PBE+U predicts that Ni$_{3}$VNa$_{4}$O$_{8}$ in R$\bar{3}$m has a largest spin moment on one atom of 1.680 μB.
PBE gives spinel In$_{2}$MnO$_{4}$ ((001) biaxial strain, ε = +1.5%) a largest spin moment on one atom of 4.011 μB, an energy relative to the unstrained cell of 3.123 meV/atom and a mean in-plane stress, positive in tension of 2.433 GPa.
PBE+U gives Mn$_{2}$RbF$_{7}$ in Cmmm a largest spin moment on one atom of 3.850 μB.
PBE predicts that Cu2FeGeS4 in Fmm2 (+3% shear strain between [010] and [001]) has a largest spin moment on one atom of 3.091 μB, an energy relative to the unstrained cell of 2.216 meV/atom and a shear stress of 1.252 GPa. As measured, unstrained Cu2FeGeS4 (I-42m) has an ordered moment of 3.5 μB (for Fe, 4.2 K, powder neutron diffraction).
PBE+U gives fresnoite-type V$_{3}$K$_{2}$O$_{8}$ a largest spin moment on one atom of 1.020 μB. Experimentally, it has an ordered moment of 0.72 μB (single crystal, for V, 1.6 K, single-crystal neutron diffraction).
PBE+U gives Mn$_{3}$AsO$_{4}$F$_{3}$ in R3 a largest spin moment on one atom of 4.620 μB.
r2SCAN gives MnCdSSe in R3m a largest spin moment on one atom of 4.323 μB.
PBE predicts that SnCrNb in Ima2 has a largest spin moment on one atom of 2.510 μB.
HSE06 predicts that VZnNd$_{2}$O$_{6}$ in P4/mmm has a largest spin moment on one atom of 2.840 μB.
r²SCAN0 predicts that manganese phosphorus triselenide in C2/m (in the unit cell of MnPS$_{3}$) has a largest spin moment on one atom of 4.439 μB. As measured, unstrained MnPSe3 (R-3) has an ordered moment of 4.74 μB (for Mn, 4.2 K, neutron powder diffraction).
AM05 predicts that MnCuO$_{2}$ in P$\bar{1}$ (pressure: 4.5 GPa) has a largest spin moment on one atom of 3.508 μB. Experimentally, MnCuO2 (triclinic, magnetically ordered, P-1) at ambient pressure has an ordered moment of 3.05 μB (powder, for Mn, earlier neutron diffraction).
PBEsol predicts that Fe in Fm-3m (remark: doubtful) has a largest spin moment on one atom of 0.414 μB. When Fe (fcc, Fm-3m) is measured, the ordered moment is 0.7 μB (for Fe, metastable fcc phase).